Pr4N2Se3 (C2/c): calculated and measured properties

Volume: calculated: r2SCAN 24.81 Å³/atom | expt.: 24.10 Å³/atom (diffraction)